Calculated properties

According to DFT (PBEsol), Sn2SSe [R-3m] has a volume per atom of 25 A^3/atom.

According to DFT (PBE), KNaGeF6 [F-43m] (-1.5% biaxial strain in the (001) plane) has a volume per atom of 16 A^3/atom.

Measurements on ZnCu (Pm-3m) find a volume of 12.77 Å³/atom (diffraction). At the PET-OMAD-S (machine-learned potential) level, beta-brass (ZnCu) [Pm-3m] shows a volume per atom of 12 A^3/atom.

Measurements on InAs (F-43m) find a volume of 27.79 Å³/atom (diffraction). According to PET-OMat-S (machine-learned potential), hexagonal indium arsenide [P63/mmc] has a volume per atom of 24 A^3/atom.

When CsAlO2 (Fd-3m) is measured, the volume is 16.60 Å³/atom (diffraction). According to PET-MAD-S 1.6 (machine-learned potential), cubic cesium aluminate [Fd-3m] has a volume per atom of 17 A^3/atom.

At the PET-MAD-S 1.6 (machine-learned potential) level, rhombohedral Ge3N2 [R3m] shows a volume per atom of 14 A^3/atom.

According to DFT (PBEsol), monoclinic Cr2Ti3N5 [C2/m] (+1.6% equibiaxial strain in (010)) has a volume per atom of 9 A^3/atom.

As measured, Mn2AlB2 (Cmmm) has a volume of 9.35 Å³/atom (diffraction). At the DFT (PBE) level, Mn2AlB2 MAB phase [Cmmm] (spins ferromagnetic) shows a volume per atom of 9 A^3/atom.